Simulation summary

Within r²SCAN, a slab cut parallel to the (10-10) plane of Fe3Sn (approx. thickness 9 Å, Ge instead of the outermost Sn) is found to have a calculated band gap of 0.0 eV.
The neutral carbon vacancy (next to 4 Nb and 2 Ta) in HfTaNbC3 (space group P4mm) (simulation box of 48 atoms) was studied in HSE06, where its density of states N(E) averaged over approximately E_F ± 0.4 eV equals 0.236 states/eV per atom.
The (100) face of NbFe4B2 (space group Cmmm) (film thickness 5.0 Å) was studied in HSE06, where its density of states N(E) averaged over approximately E_F ± 0.2 eV equals 0.422 states/eV per atom, its spin polarisation in the vicinity of the Fermi level equals 3.35 % and its largest on-site spin moment equals 3.025 μ_B.
Within PET-OMAD-S (machine-learned potential), the (010) face of Sc5ZrRh6 (space group Cmmm) (film thickness 6.7 Å) is found to have a γ_surf of 1.6 J m⁻².
Neutral interstitial tin in Mg6Sn5Bi (space group C2/m) (simulation box of 24 atoms) was studied in r²SCAN+rVV10, where its density of states N(E) averaged over approximately E_F ± 0.4 eV equals 0.369 states/eV per atom.
The (100) face of RbAgO2 (space group Cmcm) (film thickness 9.3 Å) was studied in LDA (remark: doubtful: it includes the strain energy of another functional's geometry), where its γ_surf equals 0.2 J m⁻².
A neutral sodium-on-beryllium antisite defect in NaBeP (space group P63/mmc) (54-atom host supercell, chemical potentials taken from the elemental phases) was studied in r²SCAN, where its formation energy equals 2.6 eV.
A germanium substitutional on aluminum in AlSi2O6 (space group C222) (site fraction 1/4) was studied in LDA (remark: doubtful: it includes the strain energy of another functional's geometry), where its substitution energy equals 2.1 eV.
Sn substituting for V in A15 V3Ge (space group Pm-3n) (1 in 24) was studied in r²SCAN, where its density of states N(E) averaged over approximately E_F ± 0.4 eV equals 0.892 states/eV per atom.
A silicon substitutional on germanium (5-fold site) in La3Pd4Ge4 (space group C2/m) (site fraction 1/12) was studied in PBEsol, where its density of states N(E) averaged over approximately E_F ± 0.4 eV equals 0.659 states/eV per atom.
The (100) face of arsenopyrite-type FeAsTe (film thickness 11.2 Å) was studied in r²SCAN, where its valence band maximum below the vacuum level equals 5.0 eV.
Within LDA, the (10-10) surface of α-NiS (space group P63/mmc) (5.9 Å film) is found to have a workfunction of 5.4 eV.
Within HSE06, Sr2SnO4 (space group P42/ncm) is found to have a calculated largest energy gap near the Fermi level of 4.641 eV and a calculated ε(lowest unoccupied) − ε(highest occupied) of 4.641 eV. When Sr2SnO4 (Cmce) is measured, the optical gap is 4.6 eV (roughly, at an unstated temperature, by optical absorption).
Within PET-MAD-S 1.6 (machine-learned potential), Pd3Ag4 (space group Immm) is found to have a Hill shear modulus of 40.01 GPa, a Young's modulus (Voigt–Reuss–Hill average) of 107.6 GPa, a Poisson's ratio from the Hill-averaged bulk and shear moduli of 0.345, an aggregate compressional wave velocity V_P of 3.925 km s⁻¹, a speed of sound (shear waves, polycrystal) of 1.911 km s⁻¹ and a θ_D from the mean sound velocity of 252.3 K.
Within LDA, the neutral platinum vacancy (3-fold site) in Ca3Pt4Si2 (space group C2/m) (27-atom host supercell, chemical potentials taken from the elemental phases) (remark: doubtful: it includes the strain energy of another functional's geometry) is found to have a formation energy of 2.2 eV.
A bromine substitutional on tellurium (3-fold site) in hexagonal Sb2Te (space group P-3m1) (site fraction 1/12) was studied in HISS, where its density of states N(E) averaged over approximately E_F ± 0.4 eV equals 0.250 states/eV per atom.
Within r²SCAN+rVV10, a phosphorus substitutional on sulfur in In6Se5S (space group P3m1) (site fraction 1/4) is found to have a substitution energy of 2.0 eV.
Within HSE06, LaMo2Si2C (space group P4/mmm) is found to have a density of states N(E) averaged over approximately E_F ± 0.4 eV of 0.338 states/eV per atom, a Hill shear modulus of 118.4 GPa, a Young's modulus (Voigt–Reuss–Hill average) of 292.1 GPa, a stiffness matrix element C11 of 414.8 GPa, a stiffness matrix element C12 of 95.24 GPa and a stiffness matrix element C13 of 82.45 GPa.
Mo2V2S5Te3 (space group P3m1) was studied in r²SCAN+rVV10, where its density of states N(E) averaged over approximately E_F ± 0.4 eV equals 0.313 states/eV per atom, its spin polarisation in the vicinity of the Fermi level equals -3.02 % and its largest on-site spin moment equals 1.145 μ_B.
Within HSE06, KNaGdTaO5 (space group P4/nmm) is found to have a calculated band gap of 4.9 eV.
Within revTPSS, Nb4Ru8LiIn3 (space group Pm-3m) is found to have a density of states N(E) averaged over approximately E_F ± 0.4 eV of 0.621 states/eV per atom.
The (100) face of Cu2O (space group Cmcm) (film thickness 3.7 Å) was studied in HSE12s, where its calculated E_g^dir equals 2.478 eV. Experiment gives bulk Cu2O (cuprite, Pn-3m) a band gap of 2.2 eV.
Within r²SCAN, Sr2Ag6In (space group P-3m1) is found to have a mean atomic volume of 23 Å^3/atom.
Within HISS+SOC, TaSnS3Se (space group P3m1) (remark: doubtful) is found to have a density of states N(E) averaged over approximately E_F ± 0.4 eV of 0.231 states/eV per atom.